Simulation summary

Experiment gives CdTe (cubic, F-43m) a band gap of 1.45 eV.
Task: estimate the GW (G₀W₀@PBE) result for cinnabar cadmium telluride (remark: doubtful: the step to a band edge, which was taken from another method's bands, may not hold here).
Answer: calculated band gap 0.69 eV

Q: What does rev-vdW-DF2 give for PbSiBiSb (R3m, No. 160)?
A: The E_form is 0.24 eV atom⁻¹.

Task: estimate the r2SCAN result for CoPtAl2 (P4/mmm).
Answer: density of states within about 0.2 eV of the Fermi energy 0.266 states/eV per atom, mean Fermi speed 7.542 10⁵ m/s, spin polarization near the Fermi level 20.37 % and maximum spin magnetic moment on a single atom 1.053 μB

Task: estimate the optB88-vdW result for TaW2MoN4 (P-3m1, No. 164) (-2.4% biaxial strain in the (0001) plane).
Answer: density of states within about 0.2 eV of the Fermi energy 0.406 states/eV per atom

Task: estimate the PBE+D3(BJ) result for AlBN2 (P-6m2, No. 187).
Answer: calculated min. direct gap 3.003 eV

Task: estimate the MACE-MPA-0 (machine-learned potential) result for K5AgS3 (P-62m, No. 189).
Answer: lowest optical-branch frequency at the BZ center (negative for an imaginary mode) 14.86 1/cm

Q: What does r2SCAN give for La3Ru8B6 (Fmmm, No. 69) (+5.4% shear strain between [100] and [001])?
A: The mean nearest-neighbour distance is 2.294 Å, the shortest La nearest-neighbour distance is 3.030 Å and the first-shell La bond distance (max.) is 3.718 Å.

Q: What does PBE give for YCrGe2 (Cmcm, No. 63)?
A: The density of states within about 0.2 eV of the Fermi energy is 0.626 states/eV per atom, the spin polarization near the Fermi level is -5.05 % and the maximum spin magnetic moment on a single atom is 2.607 μB.

Task: estimate the PET-OMat-S (machine-learned potential) result for Ba2Zr2Ge3O12 (R-3, No. 148).
Answer: elastic stiffness c44 48.75 GPa, VRH Poisson's ratio 0.321, longitudinal acoustic velocity (polycrystalline average) 5.250 km/s, S-wave velocity of the polycrystalline material 2.696 km/s and θ_D from the mean sound velocity 384.7 K

Q: What does PBEsol give for MnFeCoNi (P4mm, No. 99) (on the lattice of MnFePdNi)?
A: The mean nearest-neighbour distance is 2.536 Å and the ⟨d⟩ from the Co site to its 12 NNs is 2.588 Å.

Q: What does PBEsol give for ScTiCu2 (Pm, No. 6) (on the lattice of ScZrCu2)?
A: The density of states within about 0.2 eV of the Fermi energy is 0.924 states/eV per atom and the mean Fermi speed is 1.822 10⁵ m/s.

Task: estimate the PBE result for RuIrSi4 (P4/mmm, No. 123) (+2% biaxial strain in the (110) plane).
Answer: ε_⊥ (normal to the (110) plane) -3.187 %

Q: What does vdW-DF2 give for ordered Al0.5In0.5N (Cm, No. 8) (-0.75% biaxial strain in the (001) plane)?
A: The reciprocal of the direction-averaged inverse hole effective mass is 0.461 mₑ.

Q: What does PBE+U give for GdNiSb (F-43m) (remark: doubtful: the gap is so narrow that the bands may be crossed or inverted)?
A: The calculated band gap is 0.14 eV.

When ZnS (F-43m) is measured, a = 5.41 Å (quoted from Landolt-Börnstein) and the density is 4.08 g/cm³ (cubic).
Q: What does r2SCAN give for zinc-blende ZnS (F-43m, No. 216)?
A: The lattice parameter along the a axis is 5.387 Å, the mass density is 4.140 g/cc, the mean nearest-neighbour distance is 2.333 Å, the shortest Zn nearest-neighbour distance is 2.333 Å and the first-shell Zn bond distance (max.) is 2.333 Å.

Q: What does MACE-MPA-0 (machine-learned potential) give for Mg6CdZnO8 (C2/m, No. 12) (+0.75% uniaxial strain along [100])?
A: The strain energy is 0.448 meV/atom and the uniaxial stress (+ tensile, − compressive) is 1.879 GPa.

Q: What does vdW-DF-cx give for Ga4BAs2Sb3 (R3m) (remark: doubtful: it includes the strain energy of another functional's geometry)?
A: The E_form is -0.03 eV atom⁻¹.

Q: What does EAM (force field) give for TiTaCo2 (P4/mmm, No. 123)?
A: The elastic stiffness c44 is 106.9 GPa, the VRH Poisson's ratio is 0.359, the longitudinal acoustic velocity (polycrystalline average) is 4.472 km/s, the S-wave velocity of the polycrystalline material is 2.099 km/s and the θ_D from the mean sound velocity is 291.7 K.

When SrRuO3 (orthorhombic perovskite, Pnma) at ambient pressure is measured, the saturation moment per atom is 0.28 μB.
Task: estimate the PBE result for cubic perovskite SRO (at 2.5 GPa) (remark: doubtful).
Answer: magnetization M 0.31 μB per atom

Q: What does PBEsol give for TaNbRu6 (P4/mmm) (-0.75% uniaxial strain along [100]) (remark: doubtful)?
A: The strain energy is 0.725 meV/atom.

Q: What does SevenNet-0 (machine-learned potential) give for MgGeO3 (magnesium metagermanate) (Cm, No. 8) (+3% shear strain between [010] and [100])?
A: The strain energy is 1.884 meV/atom and the τ_shear is 1.788 GPa.

Task: estimate the PBE result for Sr2BiNbO6 (P4/mmm, No. 123).
Answer: V/N 15.6 A^3/atom

Experiment gives Fe3Si (Fm-3m) a saturation moment per atom of 1.15 μB (D0_3, polycrystal, 300 K, MPMS magnetometry).
Q: What does RPBE give for gupeiite (triiron silicide)?
A: The magnetization M is 1.27 μB per atom.

Task: estimate the PBEsol result for Fe3Co3Ni4 (P4mm, No. 99) (remark: doubtful).
Answer: density of states within about 0.2 eV of the Fermi energy 1.050 states/eV per atom, spin polarization near the Fermi level -32.49 % and maximum spin magnetic moment on a single atom 2.642 μB